DFT results

When β-InSe is calculated with r²SCAN, the formation energy is -0.68 eV/atom. Measurements on InSe (R3m) find a formation enthalpy of -118 kJ/mol (powder, 298 K, standard enthalpy from Barin's thermochemical tables).